Computed values

With MS2, we obtain for tetragonal TlInTe2 (space group I4/mcm) a volume of 32 Å³/atom. Experiment gives it a volume of 32.38 Å³/atom (diffraction).
Calculations on RuNiGe2 (space group Pmn21) with PET-OMat-S (machine-learned potential) yield a volume of 14 Å³/atom.
With MACE-MPA-0 (machine-learned potential), we obtain for VCoSi (space group Pnma) a volume of 12 Å³/atom. When it is measured, the volume is 12.23 Å³/atom (293 K, diffraction).
Calculations on AlInB2O6 (space group R-3) with LAK yield a volume of 9 Å³/atom.
With CHGNet 0.3.0 (machine-learned potential), we obtain for Ge2STe (space group Cm) (remark: doubtful: it relaxed to a cell whose proportions differ from the given one's by over 8%) a volume of 25 Å³/atom.
Calculations on Ba2MnCoO6 (space group P-3m1) with PET-OMat-S (machine-learned potential) yield a volume of 14 Å³/atom.
With DFT-PBEsol, we obtain for Ag2Cr3S6Te (space group P-62m) a volume of 17 Å³/atom.
With CHGNet 0.3.0 (machine-learned potential), we obtain for 6H-ZnS (space group P63mc) a volume of 20 Å³/atom. Experimentally, ZnS (10-layer polytype, P63mc) has a volume of 19.76 Å³/atom (diffraction).
With DFT-PBEsol, we obtain for pyrite-type SnO2 (space group Pa-3) a volume of 12 Å³/atom. In experiments on SnO2 (P42/mnm), the volume is 11.92 Å³/atom (diffraction).
With DFT-PBEsol, we obtain for MnVP2 (space group Pmn21) a volume of 12 Å³/atom.
Calculations on La2YLuO6 (space group P3m1) with MACE-MPA-0+D3(BJ) (machine-learned potential) yield a volume of 15 Å³/atom.
Calculations on Ti4TaSiGe6 (space group P2) with DFT-PBEsol yield a volume of 16 Å³/atom.
With WC, we obtain for zinc-blende InP (space group F-43m) a volume of 25 Å³/atom. Measurements on it find a volume of 25.27 Å³/atom (diffraction).
Calculations on Cd (space group Fm-3m) with DFT-PBE yield a volume of 23 Å³/atom. Measurements on Cd (P63/mmc) find a volume of 21.59 Å³/atom (diffraction).
Calculations on antifluorite Ir2P with DFT-PBE yield a volume of 15 Å³/atom. As measured, it has a volume of 14.19 Å³/atom (diffraction).
Calculations on ZrTiS4 (space group P21/m) with PET-OMat-S (machine-learned potential) yield a volume of 19 Å³/atom.
With PET-OMAD-S (machine-learned potential), we obtain for Ta2NbCN2 (space group Amm2) a volume of 11 Å³/atom.
With DFT-PBE, we obtain for BaCd2CTe (space group P3m1) a volume of 26 Å³/atom.
With DFT-PBEsol, we obtain for beta-AuSe a volume of 22 Å³/atom. Experimentally, it has a volume of 23.02 Å³/atom (diffraction).
Calculations on Sn3MgO4 (space group Amm2) with PET-OMat-S+D3(BJ) (machine-learned potential) yield a volume of 17 Å³/atom.
Calculations on ZrSnS2Se2 (space group Pm) with PBE+D3(BJ) yield a volume of 24 Å³/atom.
Calculations on Hf4CN3 (space group C2/m) with DFT (r2SCAN) yield a volume of 12 Å³/atom.
With DFT-PBE, we obtain for Rh a volume of 14 Å³/atom. When it is measured, the volume is 13.75 Å³/atom (diffraction).
Calculations on VNiSi (space group F-43m) with MACE-MPA-0 (machine-learned potential) yield a volume of 14 Å³/atom.
Calculations on MgCdZnCuO4 (space group Pm) with DFT-PBEsol yield a volume of 13 Å³/atom.
Calculations on LiCaN (space group Pnma) with MACE-MPA-0 (machine-learned potential) yield a volume of 14 Å³/atom.
With DFT-PBEsol, we obtain for SnSi2HfO8 (space group Pmmm) a volume of 10 Å³/atom.
With DFT-PBEsol, we obtain for AlBN2 (space group Cm) a volume of 9 Å³/atom.
Calculations on HfZrP2I2 (space group Pm) with DFT (LDA) yield a volume of 25 Å³/atom.
With DFT-PBE, we obtain for Al8SbAs5Bi2 (space group I-42m) a volume of 27 Å³/atom.
With DFT-PBE, we obtain for Mg2SnSiN4 (space group I-4) a volume of 12 Å³/atom.
Calculations on NaAgGa2Br8 (space group Amm2) with MACE-MPA-0+D3(BJ) (machine-learned potential) yield a volume of 34 Å³/atom.